Calculated properties

Al₃GaGeSb₂Te [Cm, no. 8] / HSE06 / volume 28.1 Å³ per atom
LaRh2Si2N [I4/mmm] / HSE06 / volume 15.7 Å³ per atom
Fe₂Ge₂La [I4/mmm, no. 139] / r2SCAN+SOC / volume 17.2 Å³ per atom
La2ZnSi [Fm-3m] / optB88-vdW / volume 25.7 Å³ per atom
Ba₂GaSi [Amm2, no. 38] / r²SCAN (remark: doubtful: two programs disagree under PBEsol) / volume 33.8 Å³ per atom
Au₄Zr [I4/m, no. 87] / r²SCAN / volume 18.0 Å³ per atom
Na2YScSe4 [P2/m] / LDA / volume 22.7 Å³ per atom
1T-PdTe₂, [0001] axis strained uniaxially by -1.5% / PET-OMat-S (machine-learned potential) / volume 25.2 Å³ per atom [expt.: unstrained PdTe2 (P-3m1): volume = 23.90 Å³/atom (113 K, diffraction)]
Sc₃SeTe₂ [P3̄m1, no. 164] / PET-OMat-S (machine-learned potential) / volume 23.9 Å³ per atom
STa₃Te [Cmcm, no. 63] / HSE06+D3(BJ) / volume 19.0 Å³ per atom
MoN₂ [P6̄m2, no. 187], +2.25% biaxial strain parallel to (0001) / LDA / volume 9.5 Å³ per atom
Si₅Sn [P3m1, no. 156], -1.5% biaxial strain parallel to (0001) / optB88-vdW / volume 22.3 Å³ per atom
AuHfMnTi [P4mm, no. 99] / r²SCAN / volume 16.2 Å³ per atom
LaMg₂Sr [P4/mmm, no. 123] / LDA / volume 31.0 Å³ per atom
Al₂In₂NSb₃ [Pmm2, no. 25] / LDA / volume 24.8 Å³ per atom
AuCa₂Ni₂ [Immm, no. 71] / PET-OMat-S (machine-learned potential) / volume 19.6 Å³ per atom
HfNZr₂ [C2, no. 5], [100] axis strained uniaxially by -0.5% / MACE-MPA-0 (machine-learned potential) / volume 17.9 Å³ per atom
CuMgRhSc [F4̄3m, no. 216] / LDA / volume 15.1 Å³ per atom
GaGeLa₂Zn₂ [P6̄m2, no. 187] / PBEsol / volume 22.6 Å³ per atom
SrMgZnGa2 [I-4m2], at 3 GPa / HISS / volume 21.1 Å³ per atom
PRhRu [F4̄3m, no. 216] / PBEsol / volume 13.8 Å³ per atom
Ca₃PbSe₆Sn₂ [C2/m, no. 12] / SevenNet-0 (machine-learned potential) / volume 27.9 Å³ per atom
LiPdSnY [F4̄3m, no. 216] / SCAN / volume 18.7 Å³ per atom
Hg₂SSe₄Zn₃ [R3m, no. 160], +2.4% biaxial strain parallel to (112̄0) / r²SCAN / volume 25.3 Å³ per atom